{"formula": "beta-digallium triselenide", "sg": "Cc", "expt.": "band gap 1.96 eV (β, 300 K, indirect, electroabsorption)", "xc": "G₀W₀@r2SCAN", "calculated fundamental band gap from G₀W₀ [eV]": 2.49}
{"formula": "BaIn2Te4", "sg": "Cccm", "xc": "r2SCAN+rVV10", "magnetization M [μB per atom]": 0.00}
{"formula": "aluminum orthovanadate", "sg": "P-1", "xc": "r2SCAN+U", "G [GPa]": 60, "modulus of elasticity in tension [GPa]": 155}
{"formula": "orthorhombic lanthanum orthoferrite", "expt.": "ordered moment 4.6 μB (orthorhombic perovskite, for Fe), saturation magnetisation 0.008294 T (weak ferromagnetism of canted antiferromagnet)", "xc": "DFT (r2SCAN)", "maximum local magnetic moment [μ_B]": 3.80, "magnetisation μ0M [T]": 0.00, "lowest energy among non-FM spin configurations, referenced to FM [meV per magnetic atom]": -311}
{"formula": "dimolybdenum trisulfide (10-1) surface", "sg": "P21/m", "xc": "DFT (r2SCAN)", "r²SCAN ΔE_ads(O) [eV]": 0.86, "*OH adsorption energy ΔE from r2SCAN [eV]": -0.15, "r²SCAN adsorption energy difference ΔE_O − ΔE_OH [eV]": 1.02}
{"formula": "N4Ta2Y", "sg": "Cmcm", "xc": "DFT-PBEsol", "V/N [A^3/atom]": 11.5}
{"formula": "BNbPd (010) surface", "sg": "Cmcm", "xc": "RPBE", "DFT-RPBE adsorption energy E_ads of H [eV]": -0.26, "E_ads of OH (RPBE) [eV]": 0.16, "RPBE adsorption energy difference ΔE_H − ΔE_OH [eV]": -0.41}
{"formula": "GeMnZr (210) surface", "sg": "Pnma", "case": "slab: large", "xc": "learned potential, on a structure that it relaxed and DFT didn't", "E_ads(F) from an ML potential on its own relaxed geometry without DFT relaxation [eV]": -1.909}
{"formula": "BNi2Rh", "sg": "Pnma", "xc": "DFT (r2SCAN)", "V/N [A^3/atom]": 10.0}
{"formula": "antimony mononitride", "sg": "Cmc21", "xc": "r2SCAN+rVV10", "magnetization M [μB per atom]": 0.00}
{"formula": "La2NZr", "sg": "Immm", "xc": "r2SCAN+rVV10", "magnetization M [μB per atom]": 0.00}
{"formula": "C18Ga17Nb36Pt", "sg": "P-6m2", "xc": "DFT (r2SCAN)", "V/N [A^3/atom]": 14.5}